When β-Ge3N4 (+2.4% [1-100] uniaxial strain) is calculated with PBEsol, the volume is 12.5 Å³ per atom. We ran PBE+D3(BJ) on TaSn2S3Se3 (P3m1) (at 1 GPa) and found that its volume is 21.9 Å³ per atom. Experimentally, ScF3 (Pm-3m) has a volume of 16.15 Å³/atom (300 K, diffraction). When ReO3-type ScF3 is calculated with vdW-DF2, the volume is 17.3 Å³ per atom. When Ti8Si5Ge3 (Cm) is calculated with MACE-MPA-0 (machine-learned potential), the volume is 15.3 Å³ per atom. When Cu2NiCo3 (Cm) is calculated with EAM (force field), the volume is 11.3 Å³ per atom. When W3Nb2Ta (Pm) is calculated with PET-OMat-S (machine-learned potential), the volume is 17.1 Å³ per atom. We ran PBE on Ni3Pt5 (Cmm2) (+2% equibiaxial strain in (100)) and found that its volume is 14.4 Å³ per atom. Measurements on unstrained Ga4Na (I4/mmm) find a volume of 19.96 Å³/atom (diffraction). We ran PBE+D3(BJ) on Ga4Na (I4/mmm) (-2.4% equibiaxial strain in (001)) and found that its volume is 18.9 Å³ per atom.